First-principles data

| compound | symmetry | system | theory | remark | result | experimental value |
|---|---|---|---|---|---|---|
| ordered BaGeAs₀.₅P₁.₅ | C2, no. 5 | - | vdW-DF-C09 | - | V/N 26 Å³ per atom | - |
| ordered GeZnSe₀.₅Te₁.₅ | P3m1, no. 156 | - | r2SCAN-L | doubtful: it includes the strain energy of another functional's geometry | formation energy from the elements -0.2 eV/atom | - |
| HgAgS | Ima2, no. 46 | - | r2SCAN+D3(BJ) | - | formation energy from the elements -0.1 eV/atom | - |
| La2NiAl4Ge2 | I4/mmm | +1.2% biaxial strain in the (100) plane | r2SCAN meta-GGA | - | DOS within ~0.2 eV of E_F 0.505 states/eV per atom; energy relative to the unstrained structure 3.086 meV per atom; mean in-plane stress (negative in compression) 2.009 GPa | - |
| CSe₂ | P4₂/mnm, no. 136 | pressurized to 1 GPa | r2SCAN+D3(BJ) | doubtful | average electron effective mass 0.81 mₑ | - |
| PbSnO3 | R-3 | - | PBE0-1/3 | - | theoretical smallest valence-to-conduction band gap at the same k-point 5.674 eV | PbSnO3 (Fd-3m): band gap = 2.8 eV (powder, UV-vis diffuse reflectance) |
| Ge₆Se₅Te | C2/m, no. 12 | under uniaxial strain of -1% in the [010] direction | r2SCAN meta-GGA | - | longest Ge bond length in the first coordination shell 3.173 Å; strain averaged over the two transverse directions 0.355 % | - |
| T′-La2CuO4 | I4/mmm | - | DFT (PBEsol) | - | V/N 14 Å³ per atom | La2CuO4 (Cmce): volume = 13.58 Å³/atom (diffraction) |
| W2Si3C5 | Imm2 | +1.5% uniaxial strain along [010] | MACE-MPA-0 (machine-learned potential) | - | V/N 12 Å³ per atom | - |
| ordered HfTe₀.₂₅Se₀.₇₅ | P1, no. 1 | - | DFT (PBEsol) | - | formation energy from the elements -1.1 eV/atom | - |
| Ga₂Ni₃IrMn₂ | P4̄m2, no. 115 | - | DFT-LDA | - | orbital moment of the most magnetic element 0.063 μ_B; VRH Poisson's ratio 0.338; speed of sound (longitudinal, polycrystalline) 5.406 km s⁻¹; shear sound speed (polycrystalline) 2.675 km s⁻¹; θ_D from elastic constants 393.5 K | - |
| CuGeF₆ | P3, no. 143 | - | PBEsol+DMFT | - | theoretical E_g 0.0 eV | - |
| MnCaPH | P6₃mc, no. 186 | - | HSE06 hybrid DFT | not the ground state | DOS within ~0.2 eV of E_F 0.205 states/eV per atom; spin polarisation in the vicinity of the Fermi level -55.92 %; largest local magnetic moment (spin contribution) 4.232 μ_B | - |
| Sr4CaZn | P4/mmm | - | r2SCAN-L | - | V/N 44 Å³ per atom | - |
| AlRu₅W₂ | Amm2, no. 38 | - | PET-OMat-S (machine-learned potential) | - | lowest zone-center optical phonon frequency (negative if imaginary) 63.92 cm-1 | - |
| FeRu3Al12 | Amm2 | -0.75% biaxial strain in the (001) plane | HSE06 hybrid DFT | - | theoretical smallest valence-to-conduction band gap at the same k-point 1.152 eV | - |